WSnO4 in Pnna | r2SCAN+rVV10 | mean electron effective mass 2.87 m_e
Ga12P6BiSb4As in Cm | MACE-MPA-0 (machine-learned potential) | bulk modulus 55 GPa
orthorhombic NbW3S8 in Pmm2, No. 25, -0.5% biaxial strain in the (010) plane | vdW-DF-C09 | theoretical band gap 0.00 eV
hexagonal YTe in P-6m2, No. 187 | PBEsol | volume 28.3 Å³/atom; vs measured: YTe (Fm-3m): volume 28.30 Å³/atom (diffraction)
tetragonal Ge2HfSnO6 in P4/mmm, No. 123 | PBEsol | volume 13.1 Å³/atom
Hf3W2N5 in R-3m | MACE-MPA-0 (machine-learned potential) | lowest optical phonon at the zone centre (negative if imaginary) 47.77 cm⁻¹
tetragonal ZnSnSb2 in I-42d, No. 122 | r2SCANh | theoretical smallest direct gap 0.400 eV; vs measured: band gap 0.4 eV
orthorhombic In5AlP6 in Immm, No. 71 | TPSS (remark: doubtful: it includes the strain energy of another functional's geometry) | formation energy 0.17 eV/atom
Ba2H3NSe6 in P-62m | PBEsol (remark: doubtful: the gap is so narrow that the bands may be crossed or inverted) | theoretical smallest direct gap 0.562 eV
SrCl2 in P42/mnm | PBEsol | highest zone-centre vibration of the computed cell 230.4 cm⁻¹ | energy relative to the Pnnm structure 0.16 meV/atom
monoclinic Hf3NbS8 in P2/m, No. 10, +3% uniaxial strain along [010] | r2SCAN+D3(BJ) | volume 21.8 Å³/atom
Ge3Si3N8 in R3 | LDA | mean electron effective mass 0.38 m_e
orthorhombic Na2AuP in Cmcm, No. 63 | PBE | lowest optical phonon at the zone centre (negative if imaginary) 29.92 cm⁻¹
monoclinic GaB3N2P2 in P2_1/m, No. 11 | PBE+D3(BJ) | volume 13.2 Å³/atom
orthorhombic VTaO4 in Cmmm, No. 65 | PBEsol | longest distance from Ta to its first shell of neighbours 1.999 Å
RbKBrI in P4/mmm, +3.6% biaxial strain in the (001) plane | r2SCAN | theoretical smallest direct gap 4.370 eV
monoclinic TlGaSeTe in Cm, No. 8 | r2SCAN+D3(BJ) (remark: doubtful: it relaxed to a cell whose proportions differ from the given one's by over 8%) | volume 28.5 Å³/atom
rhombohedral AlPN2 in R3m, No. 160 | MACE-MPA-0 (machine-learned potential) | formation energy -0.28 eV/atom
tetragonal SnZnS2 in P4/mmm, No. 123 | PBEsol | formation energy -0.24 eV/atom
tetragonal GaSb in P4/mmm, No. 123 | PBEsol | density of states within about 0.2 eV of the Fermi level 0.530 states/eV per atom
w-BAs, +2.4% biaxial strain in the (0001) plane, other dimensions held | LDA | theoretical smallest direct gap 1.629 eV; vs measured: unstrained BAs (F-43m): smallest direct gap 4.12 eV (298 K, ellipsometry)
orthorhombic ordered Cd0.75Zn0.25S0.75Se0.25 in Imm2, No. 44 | PBEsol | density 4.993 g/cm³ | mean distance to the nearest neighbour 2.424 Å | lattice constant a 8.148 Å | lattice constant b 8.173 Å | lattice constant c 11.54 Å
cubic Sn3C5 in P-43m, No. 215 | LAK | volume 13.3 Å³/atom
Cd2Ta2O7 in Fd-3m, +1% uniaxial strain along [110] | GLLB-SC | theoretical smallest direct gap 4.459 eV
orthorhombic Y2Zr3Al3 in Amm2, No. 38 | MACE-MPA-0 (machine-learned potential) (remark: doubtful: it relaxed to a cell whose proportions differ from the given one's by over 8%) | volume 22.2 Å³/atom
orthorhombic MnCoNi6 in Pmm2, No. 25, -1% uniaxial strain along [010] | MACE-MPA-0 (machine-learned potential) | energy relative to the unstrained cell 0.890 meV/atom | uniaxial stress, positive in tension -2.612 GPa
Y3Ni13B2 in P6/mmm, +1% biaxial strain in the (0001) plane | PBE | net magnetic moment 0.07 μB/atom; vs measured: unstrained Y3Ni13B2 (phase not stated): saturation moment per atom 0.0139 μB (5 K, in 5 T, weak ferromagnetism)
monoclinic TiNb2TaO8 in Pm, No. 6, +2.4% biaxial strain in the (010) plane | PBE | lattice constant a 4.978 Å | lattice constant b 2.925 Å | lattice constant c 9.979 Å | density 6.203 g/cm³ | mean distance to the nearest neighbour 1.990 Å | shortest distance from O to its first shell of neighbours 1.925 Å
monoclinic Ni2PAsS2 in P2_1, No. 4, +2% biaxial strain in the (001) plane | PBEsol | density of states within about 0.4 eV of the Fermi level 0.520 states/eV per atom
tetragonal Fe3Pt2Ni in P4/mmm, No. 123 | r2SCAN (remark: not the ground state) | density of states within about 0.2 eV of the Fermi level 0.892 states/eV per atom | spin polarisation near the Fermi level -71.39 % | largest spin moment on one atom 3.250 μB
hexagonal WCr2N3 in P-6m2, No. 187 | PBEsol | theoretical band gap 0.00 eV
CuSn3O4 in P4mm, at 3 GPa | MACE-MPA-0 (machine-learned potential) | volume 17.3 Å³/atom